First-principles data

Q: What does HSE06 give for ZrSc2O5 (Cmcm, orthorhombic)?
A: The calculated VBM–CBM gap is 6.2 eV.

Task: estimate the HSE06 result for SnP2O7 (P6_3/m, hexagonal).
Answer: calculated VBM–CBM gap 6.3 eV

Q: What does HSE06 give for Cu2SiTe3 (Pnma, orthorhombic)?
A: The calculated VBM–CBM gap is 1.2 eV.

Q: What does HSE06 give for Ga5InN6 (Pmn2_1, orthorhombic)?
A: The calculated VBM–CBM gap is 2.6 eV.

Q: What does an optimally tuned hybrid give for Sc2Si4O11 (C2/c, monoclinic)?
A: The calculated VBM–CBM gap is 8.5 eV.

Q: What does HSE06 give for rock-salt LaN (Fm-3m, cubic)?
A: The calculated VBM–CBM gap is 0.7 eV.

Q: What does G0W0 with spin-orbit coupling give for YTlO3 (P6_3cm, hexagonal)?
A: The calculated VBM–CBM gap is 2.5 eV.

Q: What does r²SCAN give for CuPo (P-3m1)?
A: The calculated VBM–CBM gap is 0.0 eV.

Task: estimate the HSE06 result for GaInAgAsS2 (Imm2, orthorhombic).
Answer: calculated VBM–CBM gap 0.9 eV

Q: What does r²SCAN give for CoMn5S4 (Pm)?
A: The calculated VBM–CBM gap is 0.3 eV.

Q: What does DD-r2SCANH with spin-orbit coupling give for Sn3Ca2O8 (R-3m, rhombohedral)?
A: The calculated VBM–CBM gap is 5.7 eV.

Task: estimate the r2SCANh result for MgS2 (Pa-3, cubic).
Answer: calculated VBM–CBM gap 3.5 eV

Measurements on Nb2SrO6 (P21/c) find a band gap of 4.18 eV (powder, UV-vis diffuse reflectance absorption edge).
Q: What does r2SCANh give for monoclinic Nb2SrO6?
A: The calculated VBM–CBM gap is 4.4 eV.

Task: estimate the HSE06 result for Ag2SiO3 (P21/c).
Answer: calculated VBM–CBM gap 1.9 eV

Task: estimate the r²SCAN result for Ru2ZnO4 (Fd-3m, cubic).
Answer: calculated VBM–CBM gap 0.0 eV

Task: estimate the evGW0 result for GaNaTe2 (Pna2_1, orthorhombic).
Answer: calculated VBM–CBM gap 3.0 eV

Measurements on SiO2 (quartz, P3121) find a band gap of 9.0 eV (approximate).
Q: What does HSE06 give for SiO2 (Ia-3d)?
A: The calculated VBM–CBM gap is 7.6 eV.

Task: estimate the rev-vdW-DF2 result for AgTe2 (P-3m1, trigonal).
Answer: calculated VBM–CBM gap 0.0 eV

Q: What does r2SCAN+rVV10 give for Sr15LaBi12Br4 (Im-3m)?
A: The calculated VBM–CBM gap is 0.0 eV.

Task: estimate the HSE06 result for Hf2NaBO2 (P-3m1, trigonal).
Answer: calculated VBM–CBM gap 0.0 eV

Q: What does HSE06 give for BaSiO3 (R-3m, rhombohedral)?
A: The calculated VBM–CBM gap is 5.3 eV.

Q: What does r2SCAN+rVV10 give for Cd4Ba9Sb8Te (Pmc2_1, orthorhombic)?
A: The calculated VBM–CBM gap is 0.3 eV.

Task: estimate the HSE06 result for GeOF2 (Pna2_1, orthorhombic).
Answer: calculated VBM–CBM gap 6.7 eV

When Si (phase not stated) is measured, the band gap is 1.12 eV (near room temperature).
Q: What does HSE06 give for 9R-Si (R-3m, rhombohedral)?
A: The calculated VBM–CBM gap is 1.1 eV.

Task: estimate the r²SCAN result for CaNb2O6 (Pnma).
Answer: calculated VBM–CBM gap 3.6 eV

Task: estimate the r2SCAN+rVV10 result for AgRh2Ir3Sb4Te2Se6 (P-3) (remark: without spin-orbit coupling).
Answer: calculated VBM–CBM gap 0.0 eV

Q: What does HSE06 give for MgP8Te (P2_1/m, monoclinic)?
A: The calculated VBM–CBM gap is 0.9 eV.

Task: estimate the r2SCAN+U result for Cr5O12 (P2_13, cubic).
Answer: calculated VBM–CBM gap 1.8 eV

Task: estimate the r²SCAN result for SnCuIr3Ta3NaGeSb2 (R3m, rhombohedral).
Answer: calculated VBM–CBM gap 0.0 eV

Q: What does HSE06 give for NbSe2I2 (C2/m, monoclinic)?
A: The calculated VBM–CBM gap is 1.8 eV.

Task: estimate the HSEsol result for pyrochlore Ti2Y2O7.
Answer: calculated VBM–CBM gap 4.6 eV

Task: estimate the HSE06 result for ScAsSe2S (P2_1/m, monoclinic).
Answer: calculated VBM–CBM gap 1.6 eV